Calculated properties

At the DD-r2SCANH level, Li6TiO5 (I4mm) shows a computed band gap of 6.46 eV.

According to r2SCAN+U, Ni3Mn2O6 (C2, #5) has a computed band gap of 1.25 eV.

According to HSE06 hybrid DFT, Cs3AlCl6 (Fm-3m, #225) has a computed band gap of 6.16 eV.

According to r2SCAN+rVV10, CsAgZnS2 (Cmme, #67) has a computed band gap of 2.64 eV. In the lab, it shows a band gap of 2.12 eV (UV-vis diffuse reflectance).

At the HSE06 hybrid DFT level, Na4NH2(NH2) (Cm) shows a computed band gap of 2.23 eV.

At the HSE06 hybrid DFT level, MoO3 (Pm, #6) shows a computed band gap of 0.08 eV. As measured, MoO3 (α, orthorhombic) has a band gap of 3.0 eV (bulk, approximate value).

According to HSE06 hybrid DFT, Y3PS3 (Pm-3m, #221) has a computed band gap of 1.02 eV.

At the r2SCAN+rVV10 level, ordered Cs0.5Rb0.5Te (Pmc21, #26) shows a computed band gap of 1.26 eV.